{"formula": "tetragonal Ba₃GeSe₅", "sg": "I4/mcm, #140", "xc": "DFT (LDA)", "remark": "doubtful: it includes the strain energy of another functional's geometry", "formation energy [eV/atom]": -1.47}
{"formula": "Pt3TeSSe4", "sg": "P3m1", "case": "+1% biaxial strain in the (0001) plane", "xc": "HSEsol", "calculated band gap [eV]": 0.00}
{"formula": "hexagonal Hf₆NiGe₂", "sg": "P-62m, #189", "case": "ε_[0001] = +1%, uniaxial", "xc": "DFT-HSE06", "density of states within about 0.2 eV of the Fermi level [states/eV per atom]": 0.603}
{"formula": "cubic Rb₃GaH₆", "sg": "Fm-3m, #225", "xc": "DFT-HSE06", "calculated smallest direct gap [eV]": 3.150}
{"formula": "hexagonal TaTiCN", "sg": "P-6m2, #187", "case": "in the unit cell of TaWCN", "xc": "DFT-PBEsol", "remark": "doubtful", "resistivity from phonons at 300 K (in the basal plane) [μΩ cm]": 65.06, "resistivity from phonons at 300 K (along c) [μΩ cm]": 218.2, "electron-phonon coupling constant λ": 1.110, "electrons' mean free path at 300 K [nm]": 1.406}
{"formula": "AuFeI4", "sg": "I-4", "case": "on the lattice of AgFeI4", "xc": "TASK", "largest spin moment on one atom [μB]": 3.844}
{"formula": "Ga3P2As", "sg": "P3m1", "case": "+1.5% biaxial strain in the (0001) plane", "xc": "r²SCAN-L", "energy relative to the unstrained cell [meV/atom]": 8.722, "mean in-plane stress, positive in tension [GPa]": 2.595}
{"formula": "SrMoF6", "sg": "I4/m", "case": "+2% uniaxial strain along [110]", "xc": "MACE-MPA-0 (machine-learned potential)", "volume [Å³/atom]": 22.4}
{"formula": "orthorhombic Rb₂PdF₂Cl₂", "sg": "Pmm2, #25", "xc": "DFT-r2SCAN", "remark": "doubtful", "hole mass (harmonic mean over directions) [m_e]": 2.334}
{"formula": "stannite Cu₂HgGeTe₄", "case": "in the unit cell of Cu₂HgSnTe₄", "xc": "DFT-HSE06", "calculated smallest direct gap [eV]": 0.204}
{"formula": "tetragonal AuGaS₂", "sg": "P4₂/m, #84", "xc": "DFT-PBEsol", "bulk modulus [GPa]": 9}
{"formula": "CN2OS2", "sg": "P212121", "case": "at 4 GPa", "xc": "HSE06+D3(BJ)", "remark": "without LO-TO splitting", "highest zone-center phonon frequency [cm-1]": 2294}
{"formula": "monoclinic CdPt₂Si₂", "sg": "C2/m, #12", "xc": "DFT-r2SCAN", "volume [Å³/atom]": 16.9}
{"formula": "hexagonal Fe₃InSn₂", "sg": "P6/mmm, #191", "xc": "optPBE-vdW", "remark": "not the ground state", "formation energy [eV/atom]": 0.04}
{"formula": "TiPtZn", "sg": "Cmcm", "xc": "SevenNet-l3i5 (machine-learned potential)", "formation energy [eV/atom]": -0.71}
{"formula": "rhombohedral Cs₃Li₃P₂", "sg": "R-3m, #166", "case": "in the unit cell of Cs₃Li₃As₂", "xc": "DFT-r2SCAN", "remark": "without LO-TO splitting", "highest zone-center phonon frequency [cm-1]": 493}
{"formula": "trigonal PtAu₂", "sg": "P-3m1, #164", "xc": "DFT-r2SCAN", "volume [Å³/atom]": 16.7}
{"formula": "rhombohedral RbAg₂RhF₆", "sg": "R-3, #148", "case": "biaxial ε_∥ = +1.6%, (11-20) plane", "xc": "SevenNet-l3i5 (machine-learned potential)", "volume [Å³/atom]": 17.8}
{"formula": "orthorhombic MoPt₂", "sg": "Immm, #71", "xc": "DFT-r2SCAN", "calculated band gap [eV]": 0.00}
{"formula": "rhombohedral InGa₃Ge₄O₁₄", "sg": "R-3m, #166", "xc": "MACE-MPA-0 (machine-learned potential)", "elastic Debye temperature [K]": 438.1}
{"formula": "Mg3ZnCd", "sg": "Imm2", "xc": "DFT-PBEsol", "lowest optical phonon at the zone centre (negative if imaginary) [cm⁻¹]": 50.78}
{"formula": "Cs2AcLaS4", "sg": "P2/m", "xc": "rev-vdW-DF2", "formation energy [eV/atom]": -2.04}
{"formula": "tetragonal Nb₄N₅", "sg": "I4/m, #87", "case": "biaxial ε_∥ = +1.6%, (001) plane", "xc": "PET-MAD-S 1.6 (machine-learned potential)", "volume [Å³/atom]": 11.5, "measured": "unstrained Nb4N5 (I4/m): volume 11.28 Å³/atom (diffraction)"}
{"formula": "trigonal LiIrTe₂", "sg": "P-3m1, #164", "xc": "BEEF-vdW", "volume [Å³/atom]": 22.3}
{"formula": "TaRuSb", "sg": "F-43m", "case": "+2.4% uniaxial strain along [001]", "xc": "DFT-r2SCAN", "volume [Å³/atom]": 19.6}
{"formula": "hexagonal GaTe", "sg": "P63/mmc", "xc": "PBE0", "calculated band gap [eV]": 1.71, "measured": "GaTe (P63/mmc): smallest direct gap 1.45 eV (film, optical transmission)"}
{"formula": "tetragonal ZrCl₄", "sg": "I-42m, #121", "case": "at 8 GPa", "xc": "HSE06+D3", "lowest optical phonon at the zone centre (negative if imaginary) [cm⁻¹]": 82.59}
{"formula": "rhombohedral TlBiF₆", "sg": "R-3m, #166", "xc": "DFT-HSE06", "calculated band gap [eV]": 3.14}
{"formula": "monoclinic Ba₅N₂S₂", "sg": "C2/m, #12", "xc": "DFT-HSE06", "formation energy [eV/atom]": -1.17}
{"formula": "orthorhombic Al₃Rh₃NiPd₂Zn₃", "sg": "Imm2, #44", "xc": "DFT-r2SCAN", "formation energy [eV/atom]": -0.75}
{"formula": "cubic HfCu₃S₄", "sg": "P-43m, #215", "case": "in the unit cell of HfAg₃S₄", "xc": "PBEsol+SOC", "density of states within about 0.2 eV of the Fermi level [states/eV per atom]": 1.059}
{"formula": "rhombohedral Ag₇TaO₆", "sg": "R3, #146", "xc": "DFT-PBEsol", "calculated smallest direct gap [eV]": 0.623}